| crystal | space group | case | measured | theory | remark | highest Γ-point phonon frequency [cm⁻¹] |
|---|---|---|---|---|---|---|
| WRuSi4 | C2/m | - | - | PET-MAD-S 1.6 (machine-learned potential) | without LO-TO splitting | 433 |
| As1 Br1 Zn2 | R3m, rhombohedral | - | - | LDA | without LO-TO splitting | 269 |
| HfO2 | P42/nmc | - | HfO2 (P21/c): highest zone-centre phonon = 773 cm⁻¹ (Raman scattering) | WC | without LO-TO splitting | 669 |
| zinc-blende GaAs | F-43m | +1% uniaxial strain along [111] | unstrained GaAs (F-43m): highest zone-centre phonon = 267.5 cm⁻¹ (zone-centre TO phonon) | PBE | without LO-TO splitting | 256 |
| Co2 Ni1 Si6 | I4/mmm, tetragonal | +2% axial strain in the [100] direction | - | MACE-MPA-0 (machine-learned potential) | without LO-TO splitting | 366 |
| C1 Eu1 O3 | R3m, rhombohedral | same cell size and shape as BaCO<sub>3</sub> | - | MACE-MPA-0 (machine-learned potential) | without LO-TO splitting | 1369 |
| BaPd2CS | P4mm | - | - | PET-MAD-S 1.6 (machine-learned potential) | without LO-TO splitting | 409 |
| LiSrAlF6 | P312 | - | - | PET-MAD-S 1.6 (machine-learned potential) | without LO-TO splitting | 584 |
| WC-type VN | - | +3% axial strain in the [1-100] direction | - | PBEsol | without LO-TO splitting | 600 |
| CoCO3 | R-3c | +1.5% uniaxial strain along [0001] | - | CHGNet 0.3.0 (machine-learned potential) | without LO-TO splitting | 1094 |
| B2 AuZn | Pm-3m, cubic | at 8 GPa | - | PET-OMat-S (machine-learned potential) | without LO-TO splitting | 157 |
| Ag1 Ba3 N1 | P6<sub>3</sub>/mmc, hexagonal | - | - | PET-OMat-S (machine-learned potential) | without LO-TO splitting | 409 |
| BaAl2ZrO6 | P4/mmm | - | - | rigid-ion Morse (force field) | without LO-TO splitting | 883 |
| N2 Si1 Zn1 | P3m1, trigonal | +1.5% (0001) biaxial strain | - | PET-OMat-S (machine-learned potential) | without LO-TO splitting | 982 |
| B2 MgTl | Pm-3m | - | - | PBEsol | without LO-TO splitting | 150 |
| Ga2 S1 Se1 | R3m, rhombohedral | - | GaSe0.5S0.5 (alloy, layered hexagonal, P63/mmc): highest zone-centre phonon = 340 cm⁻¹ (Raman spectroscopy) | PET-OMAD-S+D3(BJ) (machine-learned potential) | without LO-TO splitting | 338 |
| wurtzite InN | P63mc | +1% biaxial strain in the (11-20) plane | InN (F-43m): highest zone-centre phonon = 457 cm⁻¹ (film, Raman scattering) | PBEsol | without LO-TO splitting | 552 |
| Mo2 Re1 S8 W1 | P-6m2, hexagonal | - | - | GFN1-xTB (tight binding) | doubtful: it relaxed to a cell whose proportions differ from the given one's by over 8%; without LO-TO splitting | 437 |
| 2H-CuGaO<sub>2</sub> | P6<sub>3</sub>/mmc, hexagonal | +1% (0001) biaxial strain | unstrained CuGaO2 (rhombohedral delafossite, R-3m): highest zone-centre phonon = 729 cm⁻¹ (Raman spectroscopy) | PBEsol | without LO-TO splitting | 744 |
| Al3 As7 Ga4 | Cm, monoclinic | ordered Cm structure with 48% unlike-atom pairs | - | MACE-MPA-0 (machine-learned potential) | without LO-TO splitting | 333 |
| Mo7Rh | Amm2 | - | - | MACE-MPA-0 (machine-learned potential) | without LO-TO splitting | 176 |
| C5 Si4 Ti1 | I-4m2, tetragonal | - | - | GFN1-xTB (tight binding) | without LO-TO splitting | 770 |
| S4 Se4 Ti1 Zr3 | P3m1, trigonal | - | - | PBE+D3(BJ) | without LO-TO splitting | 333 |
| hcp Cu | P63/mmc | at 6 GPa | - | EAM (force field) | without LO-TO splitting | 260 |